Compound, Symmetry, System, experimental value, Functional, Remark, Result
AgNaCdSiS4, I-4, -, -, DFT (r2SCAN), -, low-frequency dielectric constant 7.8
Ca2VAsO7, Cm, "+1% [100] uniaxial strain, lateral dimensions fixed", -, DD-r2SCANH, -, calculated E_g (direct) 7.129 eV
BaCa3Te4, P4/mmm, 2 GPa, -, TM, -, atomic volume 33.2 Å³ per atom
Pd3Al2GaO6, C2/m, -, -, hybrid DFT (HSE06), -, calculated band gap 0.00 eV
V2Al3, C2/m, +2% strain applied along the [001] axis, -, hybrid DFT (HSE06), -, lowest Γ-point phonon frequency excluding acoustic modes (imaginary reported as negative) 186.8 cm^-1
AgAuAl2O4, P-6m2, "+3% [0001] uniaxial strain, lateral dimensions fixed", -, PET-OMat-S (machine-learned potential), -, "strain energy 13.24 meV/atom; σ (uniaxial, tension positive) 11.72 GPa"
BaLaPd2P2, P-3m1, -, -, DFT (PBEsol), -, atomic volume 22.0 Å³ per atom
chalcopyrite AgAlSe2, -, -, "band gap 2.7 eV (powder, diffuse reflectance)", DD-r2SCANH, -, calculated band gap 2.61 eV
SrCo2In2, I4/mmm, -, -, DFT (PBEsol), -, atomic volume 20.7 Å³ per atom
YNb2Ni2, I4/mmm, -, -, r2SCAN+rVV10, -, atomic volume 17.7 Å³ per atom
Cd2AsP3, C2, -, -, DFT (r2SCAN), -, theoretical density 4.699 g cm⁻³; ⟨d_NN⟩ 2.357 Å; a 9.136 Å; lattice parameter b 7.678 Å; c-axis length 4.539 Å; lattice angle β of the conventional cell 119.3 deg
CuNi2Co3, P4/mmm, -, -, DFT (r2SCAN), -, lowest Γ-point phonon frequency excluding acoustic modes (imaginary reported as negative) 102.0 cm^-1
SrTa2O6, P-31m, -, -, DFT (r2SCAN), -, a 5.314 Å; c-axis length 5.305 Å; theoretical density 6.981 g cm⁻³; ⟨d_NN⟩ 2.051 Å; mean O–neighbor distance (2 nearest neighbors) 1.988 Å
Au3TaTe4, P-43m, same cell size and shape as Ag3TaTe4, -, hybrid DFT (HSE06), -, calculated E_g (direct) 2.020 eV
MgRh5, P-62m, ε_biax = -1% in the (0001) plane, -, DFT (r2SCAN), -, ε_zz (z normal to the (0001) plane) 0.741 %
Na2Zn2PAs, P-6m2, -, -, DFT (r2SCAN), -, theoretical density 3.787 g cm⁻³; ⟨d_NN⟩ 2.623 Å; a 4.082 Å; c-axis length 8.589 Å; average Na-site bond length (12 nearest neighbors) 3.188 Å
CsAcF4, P4/mmm, +3% uniaxial strain along [001], -, DFT (r2SCAN), -, atomic volume 21.5 Å³ per atom
Sc3NiIn2, P4/mmm, -, -, PBEsol+SOC, -, electronic density of states near the Fermi level (within about 0.2 eV) 0.656 states/eV per atom; maximum spin magnetic moment on a single atom 0.244 μB; maximum on-site orbital magnetic moment (absolute value) 0.003 μB
C2HgN2S2, C2/m, at 1 GPa, -, optPBE-vdW, -, lowest Γ-point phonon frequency excluding acoustic modes (imaginary reported as negative) 33.30 cm^-1
Rb2TlI3, Immm, ε_biax = -1.5% in the (001) plane, -, DFT-LDA, -, lowest Γ-point phonon frequency excluding acoustic modes (imaginary reported as negative) 24.52 cm^-1
AlPS2TeSe, P1, -, -, DFT-LDA, -, atomic volume 24.2 Å³ per atom
wurtzite AlN, P63mc, -2% uniaxial strain along [0001], -, MEAM (force field), -, "strain energy 3.003 meV/atom; σ (uniaxial, tension positive) -4.362 GPa"
In2Al5P4As3, R3m, -, -, MACE-MPA-0 (machine-learned potential), -, enthalpy of formation -0.43 eV per atom
BeAu2SiSe4, I-42m, -, -, hybrid DFT (HSE06), -, enthalpy of formation -0.29 eV per atom
rock-salt CdS, Fm-3m, -0.5% uniaxial strain along [111], -, DFT (PBEsol), -, "strain energy 0.146 meV/atom; σ (uniaxial, tension positive) -0.449 GPa"
Zr4In2BO, P-3m1, -, -, DFT (r2SCAN), -, enthalpy of formation -1.01 eV per atom
RaBi2O6, P-31m, -, -, r2SCAN+D3(BJ), without LO-TO splitting, maximum zone-center phonon frequency (no LO-TO splitting) 577 cm^-1
Sr2NiCuSb2, P-6m2, -, -, DFT (r2SCAN), -, enthalpy of formation -0.78 eV per atom
Sr2Lu2Cu2Se3S3, Cm, -, -, WC, -, hole effective mass (harmonic mean over directions) 0.506 m_0
CaLaGa4, Imm2, -, -, vdW-DF2, -, electronic density of states near the Fermi level (within about 0.2 eV) 0.527 states/eV per atom
VZr2S3Se3, P3m1, -, -, rVV10+SOC, -, net magnetization 0.12 μB/atom
K4CdP2, R-3m, -, -, PET-OMAD-S (machine-learned potential), -, atomic volume 35.0 Å³ per atom